Computed values

r2SCAN+rVV10 gives Al₂MgTe₄ (Pc) a density of 4.33 g/cm³, an energy above competing phases of -14 meV/atom and a cohesive energy of 3.44 eV/atom. r2SCAN+rVV10 predicts that Na2Zn11S12 (P-3m1) has a density of 3.95 g/cm³, an energy above competing phases of 38 meV/atom and a cohesive energy of 3.29 eV/atom. HSE06 gives Dy3CdO2(BH4)2Br4F (P3) (remark: 4f levels left out) a calculated band gap of 4.6 eV. r2SCAN predicts that BeMgTe₄Zn₂ (Pc) has a formation energy of -0.6 eV per atom. When MoO2 (P21/c) is measured, the volume is 10.96 Å³/atom (diffraction). r2SCAN+rVV10 gives MoO2 (R3m) a volume of 11 Å³ per atom. r2SCAN predicts that the (0001) BeGdGe surface (P6₃/mmc) has a surface energy of 1.7 J/m². r2SCAN+rVV10 gives AsO₃Sc (P6₃22) a shear modulus of 27 GPa and a Young's modulus of 68 GPa. r2SCAN+rVV10 gives calcite-type InBO3 (R-3c) a formation energy of -2.3 eV per atom. QSGW predicts that Ba₄MgO₈Te (Cmmm) has a calculated band gap of 5.7 eV. HSE06 predicts that CuGaO₅Sc₂ (P6̄m2) has a calculated least direct gap of 4.09 eV and a calculated band gap with spin-orbit coupling of 3.23 eV. derived from VASP (r2SCAN), and from the RPA on the lowest face (on RPBE's orbitals, with r2SCAN's relaxation) predicts that Al₄Ge₂NiSc₂ (I4/mmm) has a ratio of shear modulus times atomic spacing to surface energy by the RPA of 13.2. r2SCAN predicts that Ta10NbPd (P4/mmm) has a density of 15.71 g/cm³, an energy above competing phases of 13 meV/atom, a cohesive energy of 7.57 eV/atom and a states at Fermi level of 0.95 per eV per atom. HSE06 gives Bi₂MgS₄ (C2/m) a magnetic moment of 0.0 μB per atom. r2SCAN predicts that Ba8Bi3AsSe2 (C2) has a formation energy of -1.5 eV per atom. r2SCAN predicts that the (101̄) Cu₂NaO₄ surface (P2/c) (slab: large) has an adsorption energy of F by r2SCAN of 1.86 eV. r2SCAN predicts that MgTi4S8 (F-43m) has a volume of 20 Å³ per atom. r2SCAN+rVV10 predicts that the (001) As₄BrC₁₂F₃₁N₁₂ surface (P1) has a surface energy of 0.1 J/m². r2SCAN+rVV10 predicts that the (021) BiSn₂Sr surface (Cmcm) has a surface energy of 0.5 J/m². r2SCAN+rVV10 predicts that Br₆Sn₄Te (R3) has a volume of 35 Å³ per atom. r2SCAN gives Ni₃Pb₂Sn (P3̄m1) a density of 9.81 g/cm³, an energy above competing phases of 105 meV/atom, a cohesive energy of 3.79 eV/atom and a states at Fermi level of 0.61 per eV per atom. r2SCAN+rVV10 gives Eu₄Te₃ (R3̄m) a density of 6.42 g/cm³, an energy above competing phases of 63 meV/atom, a cohesive energy of 4.07 eV/atom and a states at Fermi level of 0.46 per eV per atom. r2SCAN+rVV10 gives La₂NaO₈Rb₄Ta (Cmce) a formation energy of -2.6 eV per atom. r2SCAN predicts that IrNbTa (Cmmm) has a density of 15.49 g/cm³, an energy above competing phases of 30 meV/atom, a cohesive energy of 7.72 eV/atom and a states at Fermi level of 0.67 per eV per atom. r2SCAN gives the (010) fergusonite gadolinium tantalate surface (C2/c) (against: SiC) a semilocal ionisation energy of 7.71 eV and a semilocal electron affinity of 3.14 eV. r2SCAN predicts that CuGaPt₆ (Fm3̄m) has a bulk modulus of 242 GPa. r2SCAN+U gives Ba₃Cr₇La₇O₃₀Ti₃ (P1) (remark: the magnetic order is undecided) a largest atomic moment of 2.37 μB, a magnetisation of 0.06 T and a lead of parallel spins over the best other order of -51 meV per magnetic atom. r2SCAN gives Ti6RhGa (P-6m2) a magnetic moment of 0.1 μB per atom. r2SCAN predicts that Ba₂Ca₁₃In₃Pt₆ (C2/m) has a surface energy of the lowest termination of the easiest face of 0.42 J/m² and a work function of the lowest termination of the easiest face of 1.98 eV. HSE06 gives hafnon (hafnium orthosilicate) a magnetic moment of 0.0 μB per atom. r2SCAN+rVV10 gives Au₂BaGa₂Hf (P6̄m2) a formation energy of -0.7 eV per atom. LDA predicts that La₂Os₃Rh (P6₃/mmc) has a formation energy of -0.2 eV per atom. r2SCAN predicts that Al₃MoZr₂ (R3̄m) has a bulk modulus of 138 GPa.